An isolated sheet of monoclinic indium(II) selenide [C2/m, monoclinic] (4L) was studied in DFT (LDA), where its electron affinity equals 4.46 eV. In experiments on InSe (layered, R3m), the electron affinity is 4.45 eV (few layers).